We ran DFT (PBEsol) on tetragonal Lu2NBi (#129) and found that its density of states within about 0.4 eV of the Fermi level is 0.131 states/eV per atom.

When the (110) surface of Pt2NiCu3 (C2/m) (10.1 Å film) is calculated with r2SCAN+rVV10, the density of states within about 0.2 eV of the Fermi level is 0.751 states/eV per atom.

When tin substituting for aluminum (next to 8 Al, 2 Cu and 2 Ti) in tetragonal Al9CuAgTi (#99) (site fraction 1/36) is calculated with DFT (PBEsol), the substitution energy is 0.48 eV.

When a neutral silicon vacancy defect (next to 4 C) in rhombohedral Si4C3Sn (#160) (32-atom supercell, referenced to the pure elements) is calculated with PET-MAD-S 1.6 (machine-learned potential), the formation energy is 5.86 eV.

We ran MS-B86bl on the (110) surface of VPd2Zn (P4/mmm) (7.7 Å film) and found that its density of states within about 0.2 eV of the Fermi level is 0.627 states/eV per atom, its spin polarisation near the Fermi level is 26.86 % and its largest spin moment on one atom is 2.197 μB.

When the (110) surface of Ti2FeIr (Fm-3m) (8.5 Å film) is calculated with PBEsol+DMFT, the largest lasting moment of a d shell in the paramagnet is 0.331 μB, the largest instantaneous moment of a d shell is 1.813 μB and the mass enhancement of the quasiparticles is 1.289.

When Sn substituting for Sb in Ti4AuSbN2 (P-6m2) (1 in 4) is calculated with vdW-DF2 (remark: doubtful: it includes the strain energy of another functional's geometry), the substitution energy is -0.24 eV.

We ran DFT (PBEsol) on Hf2SnN4 (Cmcm) and found that its theoretical band gap is 0.52 eV.

When V2FeS4 (C2/m) is calculated with TM (remark: doubtful: it includes the strain energy of another functional's geometry), the formation energy is -0.90 eV/atom.

We ran HSE06 hybrid DFT on the (10-11) facet of hexagonal Ni2Mo (#191) (10.2 Å thick) and found that its work function is 4.64 eV.

We ran PET-OMat-S (machine-learned potential) on Y3ScSb3Te (Amm2) and found that its formation energy is -1.17 eV/atom.

When a slab cut parallel to the (110) plane of Al5Ni (≈8 Å thick, Al → Co substitution at the outermost Al sites) is calculated with MS-B86bl (remark: doubtful), the work function is 4.14 eV.

We ran r2SCAN meta-GGA on cubic NiCu5Se8 (#216) and found that its density is 6.337 g/cm³, its mean distance to the nearest neighbour is 2.356 Å, its lattice constant a is 10.19 Å and its mean distance from Cu to its 4 nearest neighbours is 2.451 Å.

We ran HSE06 hybrid DFT on a (100) film of WRh2Cu (about 8 Å thick ({110} on the underlying tetragonal axes), with Co for the outermost Cu) and found that its theoretical band gap is 0.00 eV.

When tetragonal Zn3Pt (#139) is calculated with r2SCAN+SOC (remark: doubtful: it includes the strain energy of another functional's geometry), the formation energy is -0.42 eV/atom.

When a neutral interstitial oxygen atom in orthorhombic ZnTi4N2 (#63) (42-atom supercell, referenced to the pure elements) is calculated with r2SCAN meta-GGA, the formation energy is -3.16 eV.

We ran r2SCAN meta-GGA on neutral antisite hafnium on the bismuth sublattice in hexagonal Bi2GaHf6 (#189) (27-atom simulation cell) and found that its density of states within about 0.4 eV of the Fermi level is 0.550 states/eV per atom.

When tetragonal ZnPd14Sc (#123) is calculated with HSE06 hybrid DFT, the formation energy is -0.40 eV/atom.

When silicon substituting for gallium (7-fold site) in monoclinic Ga2Ba4O (#11) (site fraction 1/8) is calculated with DFT (PBEsol), the density of states within about 0.4 eV of the Fermi level is 0.738 states/eV per atom.

When the (1 0 0) facet of tetragonal LiCl (#136) (13.1 Å thick) is calculated with HSE06 hybrid DFT, the theoretical smallest direct gap is 7.133 eV. In experiments on bulk LiCl (Fm-3m), the optical gap is 8.6 eV (lowest absorption peak).

When YAgS2 (P212121) is calculated with DFT (PBEsol), the formation energy is -1.38 eV/atom.

When trigonal Al3Ga6As5TeSb3 (#143) (two solute atoms far from each other) is calculated with HSE06 hybrid DFT (remark: doubtful: it includes the strain energy of another functional's geometry), the interaction energy of the pair (negative for attraction) is 0.054 eV.

When Ru5Ni (R32) is calculated with DFT (PBEsol), the density of states within about 0.2 eV of the Fermi level is 0.965 states/eV per atom, the shear modulus (Hill average) is 166.4 GPa, the Young's modulus (Hill average) is 426.9 GPa, the elastic constant C11 is 572.7 GPa, the elastic constant C12 is 209.7 GPa and the elastic constant C13 is 189.2 GPa.

We ran HSE06 hybrid DFT on the (1 1 0) facet of tetragonal BeH2 (#122) (5.6 Å thick) and found that its distance between the film's outermost nuclei is 5.066 Å and its shortest distance between two atoms is 1.345 Å.

We ran DFT (PBEsol) on neutral antisite iron on the scandium sublattice in rhombohedral SnFe2ScO6 (#146) (40-atom simulation cell) and found that its density of states within about 0.4 eV of the Fermi level is 0.622 states/eV per atom, its spin polarisation near the Fermi level is -2.07 %, its net spin moment of the cell is 3.498 μB and its largest spin moment on one atom is 3.559 μB.

We ran DFT (PBEsol) on the (1 0 0) facet of monoclinic CuPbF4 (#12) (11.7 Å thick) and found that its ionization energy is 6.47 eV.

We ran r2SCAN meta-GGA on a neutral Zn vacancy in Sc4Ni5Zn (P4/mmm) (40-atom cell, from the pure elements) and found that its formation energy is 1.82 eV.

We ran DFT (PBEsol) on Sb substituting for Bi in Zr2BiAs (P63/mmc) (1 in 8) and found that its density of states within about 0.4 eV of the Fermi level is 0.330 states/eV per atom.

We ran optB88-vdW on orthorhombic ordered Hf0.5Ti1.5Sn (#38) (remark: doubtful: it includes the strain energy of another functional's geometry) and found that its energy of mixing from Ti2Sn and Hf2Sn in the P63/mmc structure is 55.6 meV/atom.

When the (1 1 0) facet of orthorhombic AuRh2La2 (#65) (7.6 Å thick) is calculated with HISS, the theoretical band gap is 0.00 eV.

When a neutral oxygen vacancy defect in monoclinic WCaO4 (#15) (24-atom supercell, referenced to the pure elements) is calculated with r2SCAN meta-GGA, the formation energy is 5.73 eV.

We ran DFT (PBEsol) on a neutral indium vacancy defect (12-fold site) in monoclinic In5Rh2 (#12) (28-atom simulation cell) and found that its density of states within about 0.4 eV of the Fermi level is 0.321 states/eV per atom.